compound & symmetry & system & method & remark & result & observed \\
\hline
Ca$_2$AlGaSn$_2$H$_2$ & P3m1, No. 156 & - & MACE-MPA-0 (machine-learned potential) & - & Voigt–Reuss–Hill shear modulus 25.25 GPa; polycrystalline Young's modulus (Hill) 63.30 GPa; elastic stiffness coefficient c$_{11}$ 95.72 GPa; elastic stiffness coefficient c$_{12}$ 41.50 GPa; elastic stiffness coefficient c$_{13}$ 24.40 GPa; elastic stiffness coefficient c$_{33}$ 46.41 GPa & - \\
Mg$_3$Hg$_2$STe$_4$ & R3m, No. 160 & - & r2SCAN meta-GGA & doubtful & mean electronic dielectric constant ε$_∞$ 7.149; zero-frequency electronic refractive index (directional average) 2.674 & - \\
Ti6GaSi & P-6m2 & - & PET-OMAD-S (machine-learned potential) & - & cell volume per atom 15.4 A^3/atom & - \\
ScNiBi$_2$ & P4/nmm, No. 129 & at a pressure of 1.5 GPa & r2SCAN meta-GGA & - & unit-cell edge length a 4.433 Å; length of lattice vector c 8.909 Å; ρ 9.893 g/cm3; nearest-neighbor distance averaged over all atoms 2.834 Å; min. Ni–1NN distance 2.620 Å; longest Ni bond length in the first coordination shell 3.135 Å & - \\
M-Nb2O5 & I4/mmm & -2% uniaxial strain along [110] & CHGNet 0.3.0 (machine-learned potential) & - & cell volume per atom 14.7 A^3/atom & unstrained Nb2O5 (I4/mmm): volume = 14.29 Å³/atom (diffraction) \\
LuAlSi$_2$ & P$\bar{3}$m1, No. 164 & - & rev-vdW-DF2 & - & density of electronic states g(E) within roughly 0.2 eV on either side of the Fermi level 0.266 states/eV per atom & - \\
Ta$_5$Nb$_3$Mn$_4$In$_4$ & I4mm, No. 107 & at a pressure of 2.5 GPa & r2SCAN meta-GGA & - & optical reflectivity at a wavelength of 589 nm 58.27 %; RI at 589 nm 4.425; extinction coefficient k at 589 nm 3.603; RI at 193 nm 1.377; extinction coefficient k at 193 nm 2.770 & - \\
CoCu$_6$ & Fmmm, No. 69 & - & DFT (PBEsol) & - & lowest optical phonon frequency at Γ (imaginary shown as negative) -62.74 cm⁻¹ & - \\
Bi$_3$RuFe$_2$O$_9$ & P$\bar{3}$m1, No. 164 & - & SevenNet-l3i5 (machine-learned potential) & without LO-TO splitting & highest optical phonon frequency at Γ 750 cm⁻¹ & - \\
SrCaO$_2$ & R$\bar{3}$m, No. 166 & - & HSE06 hybrid DFT & - & theoretical E$_g$ (direct) 5.199 eV; hole eff. mass (directional harmonic avg.) 0.844 mₑ & - \\
C$_8$O$_4$Se$_2$ & Pnnm, No. 58 & - & HLE17 & doubtful & conduction-band effective mass 3.13 mₑ & - \\
PtSSe & P3m1, No. 156 & - & optB88-vdW & doubtful: the gap is so narrow that the bands may be crossed or inverted & theoretical E$_g$ (direct) 0.559 eV & - \\
MnTeO3 & P21/c & - & r2SCAN meta-GGA & not the ground state & cell volume per atom 16.3 A^3/atom & - \\
LaAl$_2$Si$_2$ & P$\bar{3}$m1, No. 164 & - & SevenNet-0 (machine-learned potential) & - & elastic stiffness coefficient c$_{11}$ 94.75 GPa; elastic stiffness coefficient c$_{12}$ 50.48 GPa; elastic stiffness coefficient c$_{13}$ 63.41 GPa; elastic stiffness coefficient c$_{33}$ 102.7 GPa; elastic stiffness coefficient c$_{44}$ -2.81 GPa & - \\
ZrCr$_4$Co & P4/mmm, No. 123 & - & r2SCAN meta-GGA & doubtful & heat of formation 0.20 eV atom⁻¹ & - \\
Ni$_4$Ru$_3$Al & Pmmm, No. 47 & +1.5% equibiaxial strain in (001) & MGGAC & - & density of electronic states g(E) within roughly 0.2 eV on either side of the Fermi level 1.156 states/eV per atom & - \\